InGaAlP3 (Cm), (010) surface, 8.0 Å film / DFT-PBE / ionization energy: 5.47 eV
MoP (P3m1), S substituting for P, 1 in 18 / rVV10 / DOS within ~0.4 eV of E_F: 0.376 states/eV per atom
beta-germanium(IV) nitride, (0001) face, 4.6 Å thin film / PBE0@PBE / E_vac − E_CBM: 5.04 eV
rhombohedral BiFeO3 (R3c) / DFT-r2SCAN / max. atomic spin moment m_s: 3.747 μ_B; vs observed: ordered moment 3.9 μB (for Fe, give or take 0.2, including the spin that spreads onto neighbouring oxygen, at 5 K, by inelastic neutron scattering, on a single crystal)
LiBi (P4/mmm), (110) surface, 14.1 Å film / CHGNet 0.3.0 (machine-learned potential) / surface energy: 0.11 J m-2
ordered ScGa₀.₅Al₀.₅O₃ (#146), point defect Ge_Ga, site fraction 1/4 / PET-OMat-S (machine-learned potential) / substitution energy: 1.37 eV
Ti₃CoPd₂Ge₃ (#38), (010) face, 11.5 Å thin film / WC / DOS within ~0.2 eV of E_F: 0.742 states/eV per atom
ordered Na₀.₅Li₀.₅CrF₄ (#71) / DFT-PBEsol / B_0: 48 GPa
ordered Cr₆Cd₀.₅Hg₀.₅Ge (#202) / DFT-PBE (remark: doubtful: it includes the strain energy of another functional's geometry) / ΔE_mix vs. Pm3̄ Cr₆CdGe and Pm3̄ Cr₆HgGe: -0.265 meV per atom
Cs3TeF (Pm-3m), As substituting for Te, 1 in 7 / HSE06@PBE / total spin magnetic moment of the cell: 1 μ_B / max. atomic spin moment m_s: 0.249 μ_B
PtCu₄ (#71) / DFT-PBEsol / calculated band-gap energy: 0.00 eV
Mn₂Cu₃ (#12), (100) face, 7.3 Å thin film / DFT-PBEsol / DOS within ~0.2 eV of E_F: 0.822 states/eV per atom / spin polarization near the Fermi level: -34.24 % / max. atomic spin moment m_s: 3.773 μ_B